First-principles data

According to hybrid DFT (HSE06), ordered Sn$_{0.5}$Ge$_{0.5}$O$_{2}$ (space group I4$_{1}$md) has a calculated lowest direct band-gap energy E$_{dir}$ of 2.526 eV. At the SCAN level, Al2TaNbO8 (space group Cm) shows a conduction-band effective mass of 1.50 m_0. At the DFT (r2SCAN) level, P at the O position (PO) (site 2 of 6) in TaNbO$_{5}$ (space group P2/m) (1 out of 20) shows a net magnetic moment of the simulation cell (spin only) of 1 Bohr magnetons and a maximum spin magnetic moment on a single atom of 0.452 Bohr magnetons. At the MACE-MPA-0 (machine-learned potential) level, the (1 0 1) face of RhPt (space group P4/mmm) (film thickness 6.8 Å) shows a surface energy of 1.69 J m-2. According to DFT (PBEsol), the (010) surface of PdSeS (space group P21/c) (11.5 Å film) has a calculated E$_{gap}$ of 0.00 eV. In experiments on bulk PdSeS (alloy, Pbca), the band gap is 0.65 eV. At the DFT (r2SCAN) level, the (0 1 0) face of Al$_{3}$PAsSb (space group Cm) (film thickness 6.1 Å) shows a calculated lowest direct band-gap energy E$_{dir}$ of 0.545 eV. According to PBE+D3(BJ), a sheet of gray As (space group R-3m) (2 layers) has a conduction band minimum below the vacuum level of 4.08 eV. According to PET-MAD-S 1.6+D3(BJ) (machine-learned potential), AgBiPCl (space group R3m) has a ΔH$_{f}$ of -0.31 eV per atom. According to DFT (PBEsol), the (11-20) surface of Li4Ag2PbBi (space group R3m) (7.1 Å film) (remark: doubtful) has a D(E) averaged from about 0.2 eV below to about 0.2 eV above E$_{F}$ of 0.402 states/eV per atom. At the EAM (force field) level, AgAl5 (space group P2/m) shows a polycrystalline shear modulus in the Voigt-Reuss-Hill approximation of 27.09 GPa and a Hill-averaged Young's modulus of 73.92 GPa. At the DFT (PBEsol) level, ordered AlAs$_{0.2}$Sb$_{0.8}$ (space group R3m) shows a calculated E$_{gap}$ of 0.39 eV. At the DFT (PBE) level, the (1 1 0) face of anatase-type SnO$_{2}$ (space group I4$_{1}$/amd) (film thickness 5.7 Å) shows a conduction band minimum below the vacuum level of 4.90 eV. When SnO2 (P42/mnm) is measured, the electron affinity is 4.45 eV. According to BLYP, a neutral Pt-site vacancy (VPt) (site 1 of 2) in Pt$_{3}$Ag (space group Cmmm) (in-plane strain: +0.5% biaxial, plane: (110), cell size: 32 atoms, μ_Pt at the Pt-rich limit) (remark: doubtful: it includes the strain energy of another functional's geometry) has an energy of formation of -0.05 eV. According to DFT-LDA, beta-tin Si has a D(E) averaged from about 0.2 eV below to about 0.2 eV above E$_{F}$ of 0.362 states/eV per atom and a mean Fermi speed of 12.46 10⁵ m/s. According to DFT (PBE), WMoGeSi$_{3}$ (space group Amm2) has an a-axis length of 4.601 Å, a unit-cell edge length b of 4.602 Å and a c-axis length of 7.967 Å. At the PBE+D3(BJ) level, ordered WS$_{0.5}$Se$_{1.5}$ (space group P2/m) shows an avg. interlayer spacing of 6.329 Å. At the DFT (r2SCAN) level, HgIn$_{2}$Se$_{4}$ (space group C2) shows a conduction-band effective mass of 0.12 m_0. According to DFT (r2SCAN), a neutral native N interstitial (N$_{\mathrm{i}}$) in HfNbCN (space group P$\bar{6}$m2) (periodic cell with 32 atoms) has a D(E) averaged from about 0.4 eV below to about 0.4 eV above E$_{F}$ of 0.189 states/eV per atom. At the DFT (r2SCAN) level, In$_{3}$GaAs$_{2}$Sb$_{2}$ (space group Cm) shows a volume per atom of 30.2 Å³/atom. According to PET-OMAD-S (machine-learned potential), Ru$_{3}$Rh$_{4}$ (space group C2/m) (remark: without LO-TO splitting) has a maximum zone-center phonon frequency (no LO-TO splitting) of 226 cm-1. According to vdW-DF-cx, a neutral O-site vacancy (VO) (next to 2 Ge and 1 Si) in ordered Ge$_{0.5}$Si$_{0.5}$O$_{2}$ (space group Cmmm) (24-atom supercell, elemental reference states) (remark: doubtful: it includes the strain energy of another functional's geometry) has an energy of formation of 4.51 eV. At the DFT (PBE) level, the (0 1 0) face of Sn$_{3}$SiGe$_{2}$C$_{6}$ (space group Cm) (film thickness 15.3 Å) shows a mean nearest-neighbour distance of 1.982 Å, an extent of the slab's atomic coordinates along the surface normal of 14.18 Å and a shortest interatomic contact of 1.861 Å. At the HSEsol level, V_{Se}× in LiAlSe₂ (lithium aluminum selenide) (space group R3̄m, no. 166) (28 atoms per supercell) shows a calculated widest gap in the density of states around E$_{F}$ of 1.768 eV and a calculated electronic gap between occupied and empty levels of 1.768 eV. As measured, undoped LiAlSe2 (Pna21) has a band gap of 3.6 eV (powder, optical band gap). At the DFT-LDA level, a neutral Ta-on-Mo antisite defect (TaMo) in TaMoTe$_{4}$ (space group P$\bar{6}$m2) (periodic cell with 24 atoms) (remark: doubtful) shows a D(E) averaged from about 0.4 eV below to about 0.4 eV above E$_{F}$ of 0.598 states/eV per atom.